Computed values

InS in Fm-3m | RPBE (remark: doubtful: it includes the strain energy of another functional's geometry) | E − E(Pnnm) 139.7 meV per atom
Fe2MoB4 in Immm, -0.75% uniaxial strain along [001] | PBEsol | a-axis lattice constant 2.965 Å | unit cell dimension b 3.072 Å | lattice parameter c 12.41 Å | ρ_calc 7.370 g/cc | avg. NN distance r_NN 1.925 Å | smallest first-neighbour distance of molybdenum 2.325 Å; vs measured: Fe2MoB4 (Immm): a = 2.984, b = 3.128, c = 12.7 Å (diffraction, on the paper's own axes)
SiGe in Cm, -2.4% uniaxial strain along [010] | PBEsol | V/N 21.1 Å³/atom
Zr2BiKO6 in I-42m | PBEsol | formation energy per atom -2.67 eV/atom
AlSrSiH in P3m1 | HSEsol | theoretical electronic band gap 1.07 eV; vs measured: optical gap 0.63 eV (at an unstated temperature, by optical absorption)
Ta in Im-3m | PBEsol | bulk modulus B_0 209 GPa; vs measured: bulk modulus 192 GPa (bcc, single crystal, 300 K, adiabatic)
K3CoZn2F9 in C2/m | r2SCAN | maximum site-projected spin moment 2.760 Bohr magnetons
GeSe in F-43m | revTPSS | density of electronic states g(E) within roughly 0.2 eV on either side of the Fermi level 0.158 states/eV per atom | mean Fermi speed 3.425 10⁵ m/s
AlGa3O6 in Cm | revPBE+D3(BJ) | theoretical min. direct gap 2.843 eV; vs measured: Al0.5Ga1.5O3 (alloy, monoclinic beta, C2/m): band gap 5.15 eV (film, XPS energy loss onset)
GaBNP in P3m1 | PBEsol | θ_D from elastic constants 752.1 K
Cr2Te3 in R-3, -1% biaxial strain in the (11-20) plane | PBEsol | a-axis lattice constant 6.730 Å | lattice parameter c 17.74 Å | ρ_calc 6.912 g/cc | avg. NN distance r_NN 2.673 Å | smallest first-neighbour distance of chromium 2.667 Å | longest center-to-vertex distance in the Cr coordination polyhedron 3.026 Å; vs measured: unstrained Cr2Te3 (P-31c): density 7 g/cm³
scheelite-type WSrO4, +2.4% uniaxial strain along [001] | optB88-vdW | m_h* (harmonic average over directions) 2.440 m0
tetragonal CuBa2Tl2O6 | PBE | formation energy per atom -1.39 eV/atom
AlGa2InO6 in R3, -3% uniaxial strain along [0001] | HSE06@PBE | theoretical min. direct gap 4.546 eV
pyrochlore Ta2Cd2O7, -1.5% biaxial strain in the (001) plane | PBEsol | ρ_calc 8.415 g/cc | avg. NN distance r_NN 2.035 Å | smallest first-neighbour distance of oxygen 1.951 Å | longest center-to-vertex distance in the O coordination polyhedron 2.237 Å | strain along the (001) plane normal 1.251 %
Al2GaN3 in P3m1 | GLLB-SC | m_h* (harmonic average over directions) 0.753 m0